First-principles data

LiPt<sub>2</sub> (Fd-3m); DFT-PBE; lattice constant a: 7.432 angstrom; vs experiment: a = 7.6 Å (diffraction)
Bi<sub>3</sub>Se<sub>4</sub>, nanosheet; DFT-PBE; lattice constant a: 4.343 angstrom; distance between the outermost atomic planes: 10.13 angstrom
ordered Hf<sub>0.5</sub>Zr<sub>0.5</sub>N (P4/mmm); DFT-PBE; lattice constant a: 3.231 angstrom; cell length c: 4.566 angstrom; crystal density: 10.37 g/cm³; ⟨d<sub>NN</sub>⟩: 2.283 angstrom; shortest interatomic distance: 2.283 angstrom
HfZr, (11-20) film, about 10 Å thick; DFT-PBE; lattice constant a: 5.124 angstrom; length of lattice vector b: 5.573 angstrom; ⟨d<sub>NN</sub>⟩: 3.044 angstrom; distance between the outermost atomic planes: 7.788 angstrom